Q: What does an estimate of Ce³⁺'s light (r2SCAN+U ΔSCF and a learned potential's force constants) give for LaMg2PN4 (I-42m)?
A: The Ce(III) luminescence Stokes shift (est.) is 0.20 eV and the predicted full width at half maximum of each of the two Ce³⁺ emission sub-bands at 300 K is 186 meV.

Q: What does an estimate of Ce³⁺'s light (PBEsol ΔSCF and a learned potential's force constants) give for AlLaSrGeN4 (I-4) (site: Sr)?
A: The Ce(III) luminescence Stokes shift (est.) is 0.40 eV and the predicted full width at half maximum of each of the two Ce³⁺ emission sub-bands at 300 K is 253 meV.